MgPb3SeSTe2 (space group No. 6)
functional: MACE-MPA-0 (machine-learned potential)
minimum optical phonon frequency ω_min at the Γ point (imaginary modes negative): 21.91 cm⁻¹

NbBrCl (space group P3m1)
functional: HSE06+D3(BJ)
remark: doubtful: the cells may be in different spin or electronic states, so their differences needn't come from the stated change
computed energy band gap: 0.00 eV

LaY2Cd3 (space group No. 164)
functional: PET-MAD-S 1.6 (machine-learned potential)
bulk modulus K: 57 GPa

MgIrAgAl (space group No. 216)
functional: rev-vdW-DF2
density of states within about 0.2 eV of the Fermi energy: 0.359 states/eV per atom
mean carrier speed at the Fermi energy: 8.341 10⁵ m/s
Hill-averaged shear modulus G_H: 44.28 GPa
polycrystalline Young's modulus (Hill): 119.9 GPa
elastic tensor component C11: 162.7 GPa
elastic tensor component C12: 123.9 GPa

MoRu5Si4 (space group No. 123)
functional: HSE
minimum optical phonon frequency ω_min at the Γ point (imaginary modes negative): 35.46 cm⁻¹

2H-WSe2, under 1.5 GPa
functional: r2SCAN+rVV10
computed lowest direct band-gap energy E_dir: 1.630 eV
measured: WSe2 (P63/mmc) at ambient pressure: smallest direct gap = 1.62 eV (300 K, piezoreflectance)

L12 TaCo3
functional: HSE
remark: without LO-TO splitting
highest-frequency Γ mode without LO–TO splitting: 307 cm⁻¹

KTiO3 (space group No. 12), at the lattice parameters of KHfO3
functional: HSE
remark: without LO-TO splitting
highest-frequency Γ mode without LO–TO splitting: 900 cm⁻¹

Nb3V2Zn (space group No. 65)
functional: OFR2
density of states within about 0.4 eV of the Fermi energy: 1.214 states/eV per atom

NaRuF6 (space group No. 148), (0001) in-plane biaxial strain of -1%
functional: PET-OMat-S (machine-learned potential)
remark: doubtful: it relaxed to a cell whose proportions differ from the given one's by over 8%
minimum optical phonon frequency ω_min at the Γ point (imaginary modes negative): 50.16 cm⁻¹

In2ZnZrN4 (space group No. 6)
functional: MACE-MPA-0 (machine-learned potential)
E_f: -0.34 eV per atom

ZrVC (space group I-42d)
functional: PET-MAD-S 1.6 (machine-learned potential)
remark: doubtful: the cell is unstable against strain in DFT
bulk modulus K: 177 GPa

PdIn (space group P63/mmc)
functional: GGA-PBEsol
density of states within about 0.2 eV of the Fermi energy: 0.366 states/eV per atom

RbAuSeS (space group Pmc21)
functional: r²SCAN
mean separation ⟨d⟩ between selenium and its 2 closest neighbors: 2.475 angstrom

Mg6Hf2ZrIn3 (space group No. 12), under 8 GPa
functional: r2SCAN+rVV10
volume per atom: 19.1 Å^3/atom

hawleyite (CdS), +1.5% [111] uniaxial strain
functional: GW (G0W0 from HSE06)
computed energy band gap: 2.45 eV
measured: unstrained CdS (cubic, F-43m): band gap = 2.41 eV